{"formula": "RbMgCl3", "sg": "Pm-3m", "case": "+1% biaxial strain in the (110) plane, other dimensions held", "xc": "PBEsol", "minimum optical phonon frequency ω_min at the Γ point (imaginary modes negative) [cm⁻¹]": 61.07, "mean clamped-ion dielectric constant": 2.891, "mean long-wavelength refractive index": 1.700}
{"formula": "KRbLaAsSe₄", "sg": "P2/m, no. 10", "xc": "r2SCAN", "formation energy from the elements [eV/atom]": -1.29}
{"formula": "4H-SiC", "xc": "AM05", "mean atomic volume [Å^3/atom]": 10.4, "experiment": "SiC (24-layer polytype, R3m): volume 10.37 Å³/atom (diffraction)"}
{"formula": "ordered PtSSe₀.₅Te₀.₅", "sg": "P1, no. 1", "xc": "LDA", "DOS within ~0.4 eV of EF [states/eV per atom]": 0.277}
{"formula": "V3Al", "sg": "P4/mmm", "case": "-1.6% biaxial strain in the (100) plane", "xc": "HSE06", "remark": "without LO-TO splitting", "highest Γ-point phonon frequency [cm⁻¹]": 349}
{"formula": "HfMoGe", "sg": "Pnma, no. 62", "case": "(100) biaxial strain, ε = +3%", "xc": "r2SCAN", "d_max from Mo to its first coordination shell [Å]": 2.780, "relative change in the (100) interplanar spacing [%]": -2.336}
{"formula": "alpha-Bi2SeO5", "sg": "Aem2", "case": "-0.8% uniaxial strain along [001]", "xc": "MACE-MPA-0+D3(BJ) (machine-learned potential)", "mean atomic volume [Å^3/atom]": 16.1, "experiment": "unstrained Bi2SeO5 (Aem2): volume 15.91 Å³/atom (293 K, diffraction)"}
{"formula": "TiNi₂Pt₂", "sg": "C2/m, no. 12", "xc": "SevenNet-l3i5 (machine-learned potential)", "mean atomic volume [Å^3/atom]": 13.7}
{"formula": "CaLaIrIn", "sg": "Amm2", "xc": "PBEsol", "formation energy from the elements [eV/atom]": -0.48}
{"formula": "Na3Ag2AuF6", "sg": "C2/m", "xc": "HSE06", "calculated lowest direct bandgap [eV]": 3.453}
{"formula": "Na₂Cd₂F₄BrCl", "sg": "I4mm, no. 107", "xc": "PBEsol", "bulk modulus [GPa]": 32}
{"formula": "SrTaNO₂", "sg": "P4mm, no. 99", "xc": "SevenNet-l3i5 (machine-learned potential)", "remark": "without LO-TO splitting", "highest Γ-point phonon frequency [cm⁻¹]": 698}
{"formula": "Ir", "sg": "R-3m, no. 166", "xc": "LDA (VWN)", "DOS within ~0.2 eV of EF [states/eV per atom]": 1.068, "average electron speed at the Fermi level [10⁵ m/s]": 5.385}
{"formula": "Bi₂OTe₂", "sg": "Cmc2₁, no. 36", "xc": "revTPSS", "calculated Eg [eV]": 0.77}
{"formula": "β-YAl3", "sg": "R-3m", "xc": "PBEsol", "mean atomic volume [Å^3/atom]": 19.0}
{"formula": "LiNbO3-type ZnSnO₃", "xc": "r²SCANh", "mean atomic volume [Å^3/atom]": 11.2}
{"formula": "ordered AlP₀.₅Sb₀.₅", "sg": "P-4m2, no. 115", "case": "(110) biaxial strain, ε = -2%", "xc": "B3LYP", "calculated Eg [eV]": 1.80}
{"formula": "Ta6C5", "sg": "C2/m", "xc": "HSE06", "calculated Eg [eV]": 0.00}
{"formula": "ordered K₀.₅Rb₀.₅IO₃", "sg": "Pm, no. 6", "xc": "r2SCAN", "minimum optical phonon frequency ω_min at the Γ point (imaginary modes negative) [cm⁻¹]": -48.18}
{"formula": "B4SbAs3", "sg": "P-43m", "xc": "DD-r²SCANH", "calculated Eg [eV]": 1.61}
{"formula": "WC-type NbN", "case": "under uniaxial strain of -1% in the [11-20] direction", "xc": "AM05", "minimum optical phonon frequency ω_min at the Γ point (imaginary modes negative) [cm⁻¹]": 531.4}
{"formula": "ordered SnS₀.₇₅Se₀.₂₅", "sg": "I4/mmm, no. 139", "xc": "r²SCAN+SOC", "formation energy from the elements [eV/atom]": -0.39}
{"formula": "BaMg₂N₂", "sg": "P-3m1, no. 164", "case": "pressurized to 3 GPa", "xc": "HSE06", "calculated Eg [eV]": 1.92}
{"formula": "Fe₈Co₂GaSn", "sg": "I4/mmm, no. 139", "xc": "PET-OMat-S (machine-learned potential)", "bulk modulus [GPa]": 112}